{"formula": "PdGeS2Se", "sg": "C2/m", "case": "+0.75% biaxial strain in the (010) plane", "xc": "r²SCAN+rVV10", "longest distance from Se to its first shell of neighbours [Å]": 2.441, "strain normal to the (010) plane [%]": -0.164}
{"formula": "rhombohedral C3H12AlN", "sg": "#160", "case": "at 2 GPa", "xc": "r²SCAN+D3(BJ)", "remark": "doubtful", "electron effective mass [electron masses]": 1.68}
{"formula": "trigonal iron silicide Fe5Si", "sg": "#164", "xc": "r2SCAN", "lattice constant a [Å]": 4.005, "lattice constant c [Å]": 4.947, "density [g/cm³]": 7.425, "mean distance to the nearest neighbour [Å]": 2.441}
{"formula": "orthorhombic yttrium iron carbide Y2FeC", "sg": "#71", "case": "spins alternating (001) planes", "xc": "LDA", "theoretical band gap [eV]": 0.00}
{"formula": "tetragonal Co-Cu-Al compound CoCuAl2", "sg": "#139", "case": "+2% uniaxial strain along [110], other dimensions held", "xc": "TM", "theoretical band gap [eV]": 0.00}
{"formula": "K5H4F", "sg": "R-3m", "xc": "PBEsol", "volume [Å³ per atom]": 21.1}
{"formula": "tetragonal lanthanum rhodium indium silicide LaRhIn4Si2", "sg": "#123", "xc": "r2SCAN", "bulk modulus [GPa]": 83}
{"formula": "triclinic C16H4F10N4", "sg": "#2", "case": "at 2 GPa", "xc": "rVV10", "volume [Å³ per atom]": 9.7, "measured": "C16H4F10N4 (P-1) at ambient pressure: volume 10.82 Å³/atom (100 K, diffraction)"}